Calculated properties

CaMgTe2 (P3m1), (11-20) face, t_film = 7.1 Å
functional: DFT (PBE)
calculated E_g: 2.3 eV

rutile molybdenum(IV) oxide (P42/mnm), (100) face, t_film = 9.3 Å
functional: optB88-vdW
calculated E_g: 0.0 eV

1T-niobium(IV) sulfide, two-dimensional (2D) nanosheet, 1-layer-thick film
functional: PBE+D3(BJ)
calculated E_g: 0.0 eV
experiment: bulk NbS2 (P63/mmc): band gap 0 eV (a metal, no gap)

GaAl4As5 (Imm2)
functional: DFT (PBE)
calculated E_g: 1.5 eV

Ga3Al3As2P4 (Cm)
functional: PBE0@PBE
calculated E_g: 2.7 eV

tellurium (Te) (P3121), (0001) face, t_film = 11.9 Å
functional: HSEsol
remark: doubtful: the step to a band edge, which was taken from another method's bands, may not hold here
calculated E_g: 0.0 eV
experiment: bulk Te (P3121): band gap 0.33 eV

AgCuI2 (P3m1), (11-20) surface, 4.3 Å film
functional: DFT (PBEsol)
calculated E_g: 2.1 eV

monoclinic hafnium(IV) oxide (P21/c)
functional: hybrid DFT (HSE06)
calculated E_g: 5.7 eV
experiment: band gap 6.0 eV (monoclinic, approximate)

akimotoite (MgSiO3) (R-3), (11-20) surface, 4.7 Å film
functional: HSEsol
calculated E_g: 5.6 eV
experiment: bulk MgSiO3 (enstatite, Pbca): band gap 8.8 eV (300 K, normal-incidence specular reflectance)

TaNbAs3P (Cm)
functional: DFT (PBE)
calculated E_g: 0.0 eV

Sn3SSeTe (P3m1), (11-20) face, t_film = 6.4 Å
functional: DFT (r2SCAN)
calculated E_g: 0.6 eV

cubic strontium tin oxide
functional: r2SCAN+D3(BJ)
calculated E_g: 2.2 eV
experiment: SrSnO3 (Pnma): band gap 4.16 eV